[r²SCANh] B3N2P [I-4m2]: calculated Eg^dir = 2.615 eV
[HSE06] As2Ga4NSb [I-42m], under 1.5 GPa pressure: calculated Eg^dir = 1.120 eV
[HSE06] KBrCl2 [P63/mmc]: calculated Eg^dir = 3.696 eV
[r²SCANh] CdPbSSe [P3m1], at the lattice parameters of PbHgSSe: calculated Eg^dir = 2.265 eV
[HSE12s] Ag3HfNaS4 [P-43m], +2.25% shear deformation between [001] and [110]: calculated Eg^dir = 3.051 eV
[LDA] Be2CdS2Se [Imm2], uniaxial strain ε = +0.8% along [100]: calculated Eg^dir = 1.793 eV
[PBEsol] rutile tin dioxide [P42/mnm]: calculated Eg^dir = 0.917 eV; vs observed: band gap 3.5 eV (approximate)
[DD-r²SCANH] Mg3CdTe4 [P-43m], -0.5% uniaxial strain along [111]: calculated Eg^dir = 3.175 eV; vs observed: Mg3CdTe4 (alloy, F-43m): band gap 2.8 eV (film)
[LDA] AlNbO4 [P2/c], -1% biaxial strain in the (100) plane: calculated Eg^dir = 3.139 eV
[r²SCAN+D3(BJ)] AsNb4O16Sb3 [P1]: calculated Eg^dir = 2.603 eV
[QSGW] Cu2CaSiS3Se [Cm]: calculated Eg^dir = 3.490 eV
[HSE06] AgSScSe [R3m]: calculated Eg^dir = 2.776 eV
[RS-DDH] BiLiO6Ti2 [Pmm2]: calculated Eg^dir = 5.250 eV
[LDA] cinnabar (HgS) [P3221], +1% biaxial strain in the (0001) plane: calculated Eg^dir = 1.357 eV; vs observed: unstrained HgS (P3121): band gap 2.0 eV (red form)
[r2SCAN] zirconium disulfide (ZrS2) [R-3m], +1% isotropic strain within the (0001) plane: calculated Eg^dir = 1.733 eV
[LDA (VWN)] Cl2LiRb [P4/nmm], uniaxial strain ε = +2.4% along [001]: calculated Eg^dir = 4.718 eV
[B3LYP] O7Si2SnZr [C2], at the lattice parameters of SnZrGe2O7: calculated Eg^dir = 4.670 eV
[HSE06] Br4I2InMgTl [C2]: calculated Eg^dir = 3.250 eV, directionally averaged hole effective mass (harmonic mean) = 0.839 m_e
[SCAN0] Mg4S3Se2Zn [R3m], +1% equibiaxial strain in (0001), other strain components zero: calculated Eg^dir = 4.195 eV
[HSEsol] YSc2InN4 [Pmmm]: calculated Eg^dir = 1.739 eV
[HSEsol] titanium disulfide (TiS2) [R-3m], at the lattice parameters of HfS2: calculated Eg^dir = 1.229 eV
[B1WC] AsGa3InP3 [Amm2], uniaxial strain ε = -1% along [001]: calculated Eg^dir = 1.799 eV
[LMBJ] K2MgH3F [Immm], at 1.5 GPa: calculated Eg^dir = 7.382 eV
[GW (G0W0 from HSE06)] HfO6SiSn2 [R3], -3% equibiaxial strain in (0001), other strain components zero: calculated Eg^dir = 4.702 eV
[r²SCANh] Cd4MgTe5 [I-4m2], -3% isotropic strain within the (001) plane: calculated Eg^dir = 1.952 eV, strain energy per atom = 8.491 meV per atom, half-trace of the in-plane stress tensor (compression negative) = -1.338 GPa
[r2SCAN] TlRhF6 [R-3]: calculated Eg^dir = 1.444 eV
[B1WC] KGaTe2 [I-42d]: calculated Eg^dir = 2.228 eV
[r²SCAN+D3(BJ)] CH5NO2 [Pc], under 1 GPa pressure: calculated Eg^dir = 4.973 eV
[r2SCAN] hydrogen (H) [P63/mmc], under 2 GPa pressure: calculated Eg^dir = 8.231 eV; vs observed: H2 (solid, P63/mmc) at ambient pressure: band gap 15.0 eV (solid molecular hydrogen)
[HSE06] Cd2S2TeZn [P3m1]: calculated Eg^dir = 0.541 eV, directionally averaged hole effective mass (harmonic mean) = 0.283 m_e, VRH shear modulus G = 19.39 GPa, E_Hill = 51.80 GPa, C11 = 78.87 GPa, C12 = 36.72 GPa
[B3PW91] AuS [C2/m], -1.5% biaxial strain in the (100) plane: calculated Eg^dir = 2.697 eV
[GW (G0W0 from r²SCAN)] CdCu2S2Se2Si [Fmm2], under 2 GPa pressure: calculated Eg^dir = 1.553 eV